* SiO2 (010) (space group No. 9), t_film = 4.3 Å: WC IP 8.31 eV; vs measured: SiO2 (amorphous): ionisation energy 9.4 eV
* Ga3As2Sb (100) (space group No. 119), t_film = 10.3 Å: PBE+D3(BJ) electron affinity (EA) 4.07 eV
* TaNb2WO8 (space group No. 35): DFT-PBEsol density of electronic states g(E) within roughly 0.4 eV on either side of the Fermi level 0.409 states/eV per atom
* chalcopyrite CuInSe2 (110), t_film = 4.1 Å: DFT-PBE calculated VBM–CBM gap 1.38 eV; vs measured: bulk CuInSe2 (chalcopyrite, I-42d): band gap 1.04 eV (single crystal, 300 K, spectroscopic ellipsometry)
* ordered Ge0.25Si0.75 (100) (space group No. 12), 12.7 Å layer with hydrogen surface passivation: HSE06@PBE calculated direct band gap 1.613 eV
* Na6ZnSn2 (010) (space group No. 12), t_film = 8.1 Å: DFT-PBE density of electronic states g(E) within roughly 0.2 eV on either side of the Fermi level 0.379 states/eV per atom
* Y2BNBr2 (space group No. 8), free-standing 2D crystal, layer count 1: DFT (LDA) (remark: doubtful: it includes the strain energy of another functional's geometry) E_form -1.60 eV atom⁻¹
* HfSSe (space group P-3m1), P substituting for S, 12.5% P: DFT-PBEsol (remark: doubtful) total magnetization of the cell 0.167 μ_B, highest spin moment of any atom 0.057 μ_B
* alpha-cristobalite-like CO2 (space group P41212), (100) surface, 9.9 Å film: DFT (LDA) E_surf 0.56 J m-2
* Ti2N2O (space group No. 36): DFT-PBEsol (remark: doubtful) directionally averaged hole effective mass (harmonic mean) 1.781 mₑ
* B31 NiSi (001), t_film = 5.6 Å: DFT-PBE density of electronic states g(E) within roughly 0.2 eV on either side of the Fermi level 0.612 states/eV per atom
* ordered Sc0.5In0.5N (11-20) (space group No. 166), t_film = 14.8 Å: DFT-r2SCAN IP 4.30 eV
* Nb8As5P2Se (space group No. 1), dopants on nearby sites: DFT-PBE minimum Se–Se separation 3.385 Å
* ordered In0.5Ga0.5Sb (space group No. 31): DFT-r2SCAN atomic volume 31.9 Å³ per atom
* Ti4AlSi3 (space group No. 139), As substituting for Si (next to 4 Si and 8 Ti), x_As = 16.7%: rSCAN density of electronic states g(E) within roughly 0.4 eV on either side of the Fermi level 0.575 states/eV per atom
* beta-Si3N4 (0001), t_film = 4.4 Å: DFT-r2SCAN IP 5.99 eV
* zinc-blende GaBi (110), t_film = 11.2 Å: DFT-PBE calculated VBM–CBM gap 0.00 eV
* Ge4N4OS (space group No. 8), neutral interstitial Ge, 30-atom simulation cell: DFT-r2SCAN (remark: doubtful) calculated width of the largest electronic gap close to E_F 1.433 eV
* VWCrN3 (space group No. 156): DFT-r2SCAN unit cell dimension a 2.788 Å, cell parameter along the c axis 8.051 Å
* ordered HfSSe0.5Te0.5 (space group No. 6), free-standing 2D crystal, 2-layer slab: DFT-r2SCAN electron affinity (EA) 4.90 eV
* TaMo4 (0001) (space group No. 166), t_film = 4.6 Å: SCAN density of electronic states g(E) within roughly 0.2 eV on either side of the Fermi level 1.186 states/eV per atom
* HfSn3Si2Ge2O16 (space group No. 25): HSE06@PBE calculated VBM–CBM gap 3.57 eV
* RbLaCl4 (11-20) (space group No. 166), t_film = 10.2 Å: PBE+D3(BJ) electron affinity (EA) 2.74 eV
* NiMoP2 (space group P63/mmc): DFT-r2SCAN density of electronic states g(E) within roughly 0.2 eV on either side of the Fermi level 0.284 states/eV per atom
* NbSSe (space group No. 186), free-standing 2D crystal, 2-layer slab: PBE+rVV10L (remark: doubtful: it includes the strain energy of another functional's geometry) cleavage energy 0.30 J m-2
* CuPt-ordered Ga2AsSb (space group R3m), (11-20) surface, 8.5 Å film: revPBE IP 4.55 eV
* TiSiO4 (100) (space group No. 31), t_film = 4.2 Å: rigid-ion Morse (force field) E_surf 2.35 J m-2
* rhombohedral GeSe (space group No. 160): DFT-r2SCAN (remark: doubtful: it includes the strain energy of another functional's geometry) E_form -0.16 eV atom⁻¹; vs measured: GeSe (Pnma): formation enthalpy -50.3 kJ/mol (298.15 K, fluorine combustion calorimetry)
* MgPb3 (space group P-6m2), (11-20) surface, 3.5 Å film: optB88-vdW (remark: doubtful) density of electronic states g(E) within roughly 0.2 eV on either side of the Fermi level 0.619 states/eV per atom
* Sr2NiTeO6 (space group No. 87), Lu substituting for Sr, 1-in-6 replacement: DFT-PBEsol (remark: not the ground state) substitution energy E_sub -1.00 eV
* Pt3NiAl4 (space group R3), under -0.5% of biaxial strain in the (0001) plane ({111} on the underlying cubic axes): DFT-PBEsol (remark: doubtful) density of electronic states g(E) within roughly 0.4 eV on either side of the Fermi level 0.191 states/eV per atom
* MgGeN2 (11-20) (space group No. 156), t_film = 8.0 Å: PBE+D3(BJ) IP 4.98 eV